Computed values

O3Pr2 [P-3m1], uniaxial strain ε = -1% along [0001] by DFT-PBEsol -> N(E) within ~0.2 eV of E_F 2.243 states/eV per atom, degree of spin polarisation around E_F 100 %, largest atomic spin magnetic moment 1.858 Bohr magnetons, strain energy 0.461 meV atom⁻¹, stress along the uniaxial loading direction (positive for tension) -1.045 GPa
cubic perovskite KO3Ta, (001) in-plane biaxial strain of +1.6%, no out-of-plane cell relaxation by revPBE -> theoretical minimum direct band gap 2.775 eV; vs lab value: unstrained KO3Ta (Pm-3m): smallest direct gap 4.15 eV (295 K, spectroscopic ellipsometry)
Au2ClI [P3m1] by LDA (VWN) -> theoretical band gap 0.0 eV
VW3 [Cmmm], -1% biaxial strain parallel to (001) by DFT-PBEsol -> longest W bond length in the first coordination shell 3.152 angstrom, out-of-plane strain ε_⊥ for the (001) orientation 0.905 %
CGe2Si3 [Cm], +1% biaxial strain parallel to (010) by DFT (r2SCAN) -> N(E) within ~0.4 eV of E_F 0.118 states/eV per atom
AlN2Sc [Pna2_1], -2.25% biaxial strain parallel to (100) by DFT (r2SCAN) -> total (electronic + ionic) dielectric constant 12
GaLaO3 [Imma] by DFT-PBEsol -> longest Ga bond length in the first coordination shell 1.983 angstrom
Mn2O6Sb [P4_2/mnm] by PBE+U -> volume 11 Å^3/atom
Ru2Co2Cu3Al7 [P4mm], +1.6% biaxial strain in the (001) plane by PET-OMat-S (machine-learned potential) -> volume 13 Å^3/atom
HfO4Sn [P-3m1], +2% biaxial strain parallel to (0001) by GW (G0W0@PBE) -> theoretical band gap 3.3 eV
B2 RuZr, pressure: 8 GPa by DFT-PBE -> N(E) within ~0.2 eV of E_F 0.295 states/eV per atom
rock-salt SeSr [Fm-3m] by rSCAN -> volume 31 Å^3/atom; vs lab value: volume 30.23 Å³/atom (diffraction)
BN [P-6m2], +3% biaxial strain parallel to (0001) by HSE06@PBE -> theoretical minimum direct band gap 5.551 eV; vs lab value: BN (hexagonal (layered), P63/mmc): smallest direct gap 6.42 eV (film, 300 K, photocurrent excitation spectroscopy)
Ge2O8ScTa [I-4] by DFT-PBE -> volumetric mass density 6.698 g cm⁻³, avg. NN distance r_NN 1.846 angstrom, lattice constant a 4.842 angstrom, lattice parameter c 10.55 angstrom, d_avg (Ge site to first-shell neighbours) 2.093 angstrom
CrSi2V [P2_1] by vdW-DF -> N(E) within ~0.2 eV of E_F 0.798 states/eV per atom, Hill-averaged shear modulus G_H 89.69 GPa, polycrystalline Young's modulus (Hill) 228.0 GPa
CGeSi2 [Cm], +1% biaxial strain parallel to (010) by DFT-PBE (remark: doubtful: the k-mesh, or the interpolation on it, may be too coarse) -> N(E) within ~0.2 eV of E_F 0.143 states/eV per atom
GeNi3Pd3Si2 [P-6], +2.4% biaxial strain parallel to (0001) by DFT (r2SCAN) -> N(E) within ~0.2 eV of E_F 0.229 states/eV per atom
Al2SbF [P-6m2] by rev-vdW-DF2 -> enthalpy of formation -0.6 eV/atom
N5NbZr4 [R-3m] by DFT (r2SCAN) -> volumetric mass density 7.439 g cm⁻³, avg. NN distance r_NN 2.268 angstrom, lattice constant a 3.220 angstrom, lattice parameter c 39.36 angstrom, mean Nb-site bond distance (CN = 6) 2.242 angstrom
Fe6GaSn [P-6m2], ferromagnetic configuration by DFT-PBE -> N(E) within ~0.2 eV of E_F 0.577 states/eV per atom, degree of spin polarisation around E_F -24.20 %, largest atomic spin magnetic moment 2.250 Bohr magnetons
IrSi2 [Fm-3m], uniaxial strain ε = -1.2% along [001] by DFT (r2SCAN) (remark: without LO-TO splitting) -> highest optical phonon frequency at Γ 319 1/cm
Ge2NiPt3Si2 [Pm] by SevenNet-l3i5 (machine-learned potential) -> enthalpy of formation -0.5 eV/atom
AlIn4Sb5 [Imm2], pressure: 2 GPa by DFT-PBEsol -> lattice constant a 4.513 angstrom, b-axis length 22.48 angstrom, lattice parameter c 6.336 angstrom, volumetric mass density 5.656 g cm⁻³, avg. NN distance r_NN 2.724 angstrom, minimum first-shell distance around In 2.775 angstrom
CoPdPtZn [Pmm2], -2% biaxial strain parallel to (100) by SevenNet-l3i5 (machine-learned potential) -> strain energy 8.129 meV atom⁻¹, average in-plane stress (σ_xx + σ_yy)/2 (tensile > 0) -4.622 GPa